DFT results

Crystal  Symmetry  Case  Functional  Remark  ΔH_f [eV per atom]  experiment
Hf2GaC  R-3m  -  r2SCAN+SOC  doubtful: it includes the strain energy of another functional's geometry  -0.9  -
Fe3CoPdPt  P2/m, #10  2 + 2 superlattice  DFT-r2SCAN  doubtful: it includes the strain energy of another functional's geometry  -0.2  -
ordered Ta0.5Nb0.5Pd3  Pmm2, #25  1 + 1 superlattice  DFT-HSE06  doubtful: it includes the strain energy of another functional's geometry  -0.6  -
Hf2NiCu3AlGa  P3m1  2 + 2 superlattice  DFT-r2SCAN  -  -0.4  -
FeCo2Si  Fm-3m, #225  -  DFT-PBEsol  -  -0.4  formation enthalpy = -154 kJ/mol (powder, 298 K, high-temperature direct synthesis calorimetry)
Sc2CuAl3  P3m1, #156  -  OFR2  -  -0.4  -
MgTiIrZn  F-43m, #216  -  DFT (LDA)  -  -0.5  -
MgLa2C2  I4/mmm, #139  -  DFT-PBEsol  -  0.1  -
OsRuN4  P2/m  1 + 1 superlattice  LAK  doubtful: it includes the strain energy of another functional's geometry  0.4  -
Zr2GaC  R3m, #160  -  SevenNet-0 (machine-learned potential)  -  -0.7  -
Ti2Tc2NiPdAl2  P-4m2  2 + 2 superlattice  DFT-r2SCAN  -  -0.7  -
VZnGa2  I-4m2, #119  -  MS-PBEl  doubtful: it includes the strain energy of another functional's geometry  -0.2  -
ordered SnS0.25Se0.25Te0.5  R-3m, #166  -  DFT-PBEsol  -  -0.4  -
MnP-type PdSi  Pnma  -  MACE-MPA-0 (machine-learned potential)  -  -0.6  formation enthalpy = -57.7 kJ/mol (298 K)
TiPt2S6  R-3, #148  -  MS-B86bl  doubtful: it includes the strain energy of another functional's geometry  -0.5  -
Sc3GeS2  Immm, #71  -  revTPSS  doubtful: it includes the strain energy of another functional's geometry  -1.7  -